Calculated properties

LaMg4Zn (P-6m2) by revTPSS -> net moment 0.00 μB/atom
trigonal Pt<sub>6</sub>Ag<sub>9</sub>F<sub>2</sub> (P-31m, no. 162) by DFT (r2SCAN) -> net moment 0.00 μB/atom
monoclinic Ca<sub>3</sub>Lu<sub>4</sub>O<sub>9</sub> (C2/m, no. 12) by hybrid DFT (HSE06) -> theoretical least direct gap 5.06 eV
orthorhombic Cs<sub>2</sub>Cd<sub>3</sub>TeS<sub>3</sub> (Pna2<sub>1</sub>, no. 33) by r²SCAN+rVV10 -> theoretical band gap 2.35 eV
Zr<sub>2</sub>BS MAX phase(10-12) surface by DFT (r2SCAN) -> surface energy 1.94 J/m2
orthorhombic PaO(BO<sub>3</sub>) (Pmma, no. 51) by hybrid DFT (HSE06) -> theoretical band gap 4.84 eV
BN (F-43m) by DFT (r2SCAN) -> shear modulus 402 GPa, Young's modulus 897 GPa; vs experiment: shear modulus = 399 GPa (zincblende, single crystal, Brillouin scattering), Young's modulus = 850 GPa (cubic, polycrystal, bulk, 100 nm indent depth, nanoindentation)
tetragonal Ba<sub>4</sub>GeTe<sub>2</sub>(3 3 2) surface (I-42d, no. 122) by r²SCAN+rVV10 -> surface energy 0.62 J/m2